Simulation summary

hybrid DFT (HSE06) predicts that cubic perovskite BaNbO₃ (2 GPa) has a theoretical electronic band gap of 0.00 eV.
hybrid DFT (HSE06) gives BiInAs₂ [No. 160] a theoretical electronic band gap of 0.00 eV.
DFT (PBEsol) gives GaY₃N₄ [No. 44] a theoretical electronic band gap of 0.49 eV.
hybrid DFT (HSE06) predicts that Ag₃Al₅ [No. 8] (+1% biaxial strain parallel to (001)) has a theoretical electronic band gap of 0.00 eV.
hybrid DFT (HSE06) predicts that In2Al4P3Sb3 [P3m1] (-1% biaxial strain in the (0001) plane) has a theoretical electronic band gap of 0.29 eV.
hybrid DFT (HSE06) predicts that ordered Mg₀.₂₅Cd₀.₂₅Hg₀.₅Se [No. 156] has a theoretical electronic band gap of 0.57 eV.
hybrid DFT (HSE06) predicts that Fe₃Co₄ [No. 146] has a theoretical electronic band gap of 0.00 eV.
DFT (PBEsol) gives AgInSe₂ [No. 166] (uniaxially strained by +2% along [11-20]) a theoretical electronic band gap of 0.00 eV. Experiment gives unstrained AgInSe2 (chalcopyrite, I-42d) a band gap of 1.24 eV (direct).
DFT (PBEsol) predicts that Ag₂GeS₂Te [No. 36] has a theoretical electronic band gap of 0.33 eV.
vdW-DF-cx predicts that PbSnO₃ [No. 140] has a theoretical electronic band gap of 1.55 eV. In experiments on PbSnO3 (Fd-3m), the band gap is 2.8 eV (powder, UV-vis diffuse reflectance).
HISS gives C10H8BrNO2S [P-1] a theoretical electronic band gap of 4.96 eV.
HSE12 gives PdSiS [Pca21] a theoretical electronic band gap of 1.01 eV.
HSE06+D3 gives C₁₆H₄Cl₄N₄ [No. 2] (6 GPa) a theoretical electronic band gap of 2.22 eV.
DFT (PBEsol) gives Cs2TeO2F4 [I4/mmm] a theoretical electronic band gap of 3.29 eV.
SCAN+rVV10 gives Nb8Re [I4/mmm] a theoretical electronic band gap of 0.00 eV.
hybrid DFT (HSE06) predicts that Ag₇Zn₃ [No. 12] (-2% biaxial strain parallel to (001)) has a theoretical electronic band gap of 0.00 eV.